We ran PET-OMAD-S (machine-learned potential) on InZnTi₄C₂ (space group P6̄m2) (remark: without LO-TO splitting) and found that its highest-frequency Γ mode without LO–TO splitting is 656 cm-1. When AlGaB₃N₅ (space group R3m) ((0001) biaxial strain, ε = +0.75%) is calculated with DFT (PBEsol), the softest optical mode frequency at q = 0 (negative if unstable) is 125.5 cm-1, the average electronic part of the relative permittivity is 5.101, the directionally averaged long-wavelength refractive index is 2.259 and the optical anisotropy Δn (n_e − n_o) is 0.001. When Ga₂IrSc (space group Cmcm) (uniaxial [010] strain of -1.5%) is calculated with PET-OMat-S (machine-learned potential), the volume per atom is 17.0 Å³/atom. We ran hybrid DFT (HSE06) on NbVN₂ (space group Pmm2) and found that its calculated band gap is 0.00 eV. We ran PET-OMAD-S (machine-learned potential) on AgRh₂Y₃ (space group P4/mmm) ((001) biaxial strain, ε = +0.75%) and found that its volume per atom is 20.7 Å³/atom. We ran DD-RSH-CAM on CuPt-ordered In₀.₅Ga₀.₅P (space group R3m) and found that its calculated band gap is 1.46 eV. In experiments on it, the band gap is 1.85 eV (CuPt-ordered, 298 K, ordered alloy, smallest gap observed). When InPS₃Se (space group P1) (uniaxial [001] strain of -1.5%) is calculated with DFT (r2SCAN), the lattice parameter along the a axis is 5.809 Å, the b-axis length is 5.901 Å, the unit-cell edge length c is 6.009 Å, the D_calc is 3.440 g/cm3, the mean nearest-neighbour distance is 2.151 Å and the shortest S–neighbor distance in the first coordination shell is 2.046 Å. We ran DFT (r2SCAN) on Zn₄Hg₄S₇Se (space group P3m1) and found that its enthalpy of formation is -0.57 eV/atom. When post-perovskite MgGeO₃ (uniaxial [010] strain of +2.25%) is calculated with PET-OMat-S (machine-learned potential), the volume per atom is 9.7 Å³/atom. When unstrained MgGeO3 (C2/c) is measured, the volume is 10.88 Å³/atom (293 K, diffraction). When L12 Al₃Ti is calculated with TM, the DOS near E_F (about ±0.2 eV) is 0.579 states/eV per atom and the mean Fermi speed is 5.222 10⁵ m/s. When AlIn₃As₂Sb₂ (space group Cmm2) (uniaxial [010] strain of +1%) is calculated with DFT (PBEsol), the volume per atom is 30.0 Å³/atom. When PtTi₃N (space group Pmmm) is calculated with MACE-MPA-0 (machine-learned potential) (remark: without LO-TO splitting), the highest-frequency Γ mode without LO–TO splitting is 520 cm-1. When HgNa₃F₆ (space group R3) is calculated with DFT (PBEsol), the volume per atom is 14.5 Å³/atom. When Ga2Al5As2Sb5 (space group R3m) is calculated with DFT (PBEsol), the bulk modulus is 57 GPa. When Zn2Ge2PAs3 (space group C2) is calculated with DFT (r2SCAN), the hole conductivity effective mass (directional harmonic mean) is 0.137 mₑ and the ω_max(Γ) of the simulation cell is 359.0 cm-1. When ZnHgPb₄Te₆ (space group P3m1) is calculated with DFT (r2SCAN), the enthalpy of formation is -0.31 eV/atom. When ZrHfSe₃Te (space group P3m1) ((0001) biaxial strain, ε = +2%) is calculated with r2SCAN+rVV10, the strain along the (0001) plane normal is -1.022 %. When Ga2PN (space group P4/mmm) (-1.2% biaxial strain in the (001) plane) is calculated with LAK, the volume per atom is 13.4 Å³/atom. When Pt₈Ti (space group I4/mmm) is calculated with DFT (r2SCAN), the enthalpy of formation is -0.49 eV/atom. We ran hybrid DFT (HSE06) on CaGe₂Si₂ (space group P6₃/mmc) (remark: doubtful) and found that its DOS near E_F (about ±0.2 eV) is 0.245 states/eV per atom. We ran DFT (r2SCAN) on Cu₂KSbSe₄ (space group I4̄2m) and found that its enthalpy of formation is -0.40 eV/atom. When Cs₄H₄TeSSe₂ (space group Cm) is calculated with hybrid DFT (HSE06) (remark: doubtful: it relaxed to a cell whose proportions differ from the given one's by over 8%), the longitudinal acoustic velocity (polycrystalline average) is 2.012 km/s, the transverse wave speed c_T in a polycrystalline solid is 1.038 km/s and the Debye temperature derived from elastic moduli is 104.7 K. We ran hybrid DFT (HSE06) on ordered In₀.₂₅Al₀.₇₅As (space group P3m1) (at the lattice parameters of InAl₃P₄) and found that its calculated band gap is 1.76 eV. We ran DFT (PBEsol) on SrRuCdH6 (space group R3m) (remark: without LO-TO splitting) and found that its highest-frequency Γ mode without LO–TO splitting is 1854 cm-1. When ordered PbSe₀.₈Te₀.₂ (space group C2/m) (uniaxial [001] strain of -0.75%) is calculated with DFT (r2SCAN), the volume per atom is 30.4 Å³/atom. When 8H-SiC (space group P6₃mc) ((0001) biaxial strain, ε = -0.5%) is calculated with DFT (r2SCAN), the volume per atom is 10.2 Å³/atom. In the lab, unstrained SiC (8-layer polytype, P63mc) shows a volume of 10.34 Å³/atom (diffraction). We ran HSE12s+SOC on CaLaPd2As2 (space group P-3m1) and found that its volume per atom is 21.8 Å³/atom. We ran DFT (PBEsol) on AuNiHfTi (space group P4mm) and found that its mean ρ_0 × λ over crystal directions is 12.68 10⁻¹⁶ Ω m², its in-plane ρ_0 × λ (⊥ c) is 11.07 10⁻¹⁶ Ω m², its ρ_0 × λ (∥ c) is 17.87 10⁻¹⁶ Ω m², its VRH Poisson's ratio is 0.307, its longitudinal acoustic velocity (polycrystalline average) is 4.442 km/s and its transverse wave speed c_T in a polycrystalline solid is 2.345 km/s. We ran DFT (r2SCAN) on Mg2AuZn3 (space group R-3m) and found that its DOS near E_F (about ±0.2 eV) is 0.243 states/eV per atom. We ran DFT (PBEsol) on Ba4Te3O (space group Pm-3m) and found that its electron effective mass is 0.36 mₑ. When Al₃AsSb₂ (space group I4̄m2) (-3.6% biaxial (001) strain at constant perpendicular cell length) is calculated with TPSS, the calculated band gap is 0.98 eV. We ran PET-OMAD-S (machine-learned potential) on B2PAs (space group I-42d) and found that its C44 is 140.2 GPa, its VRH Poisson's ratio is 0.179, its Vickers hardness predicted by an empirical model is 17.82 GPa, its longitudinal acoustic velocity (polycrystalline average) is 8.462 km/s, its transverse wave speed c_T in a polycrystalline solid is 5.289 km/s and its Debye temperature derived from elastic moduli is 746.5 K.